First-principles data

crystal & space group & case & functional & remark & result & experiment \\
\hline
Si2N2O & Cmc2_1 & - & PBE+D3(BJ) & doubtful & hole conductivity effective mass (directional harmonic mean) 3.148 m0 & - \\
scotlandite (PbSO3) & - & +2.25% equibiaxial strain in (010) & GGA-PBEsol & - & hole conductivity effective mass (directional harmonic mean) 3.490 m0; E_strained − E_unstrained 4.204 meV per atom; average in-plane normal stress (+ tensile, − compressive) 2.251 GPa & - \\
Cd2SnGeO6 & R3 & - & GGA-PBE & doubtful: it includes the strain energy of another functional's geometry & heat of formation -1.39 eV per atom & - \\
β-Co & - & - & r²SCAN & - & C12 179.2 GPa; C44 171.8 GPa; max. atomic spin moment m_s 1.964 μB; ν_VRH 0.282; longitudinal wave speed c_L in a polycrystal 6.393 km/s; transverse sound velocity v_t of the polycrystalline aggregate 3.524 km/s & C12 160 GPa (298 K), C44 92 GPa (298 K), Poisson's ratio 0.337 (β (fcc), 298 K); Co (P63/mmc): longitudinal speed of sound 5.73 km/s (298 K), transverse speed of sound 3.1 km/s (293 K); Co (cubic close-packed (fcc), nanocrystalline, Fm-3m): ordered moment 1.8 μB (film, 21.6 nm, for Co, 300 K, SQUID magnetometry) \\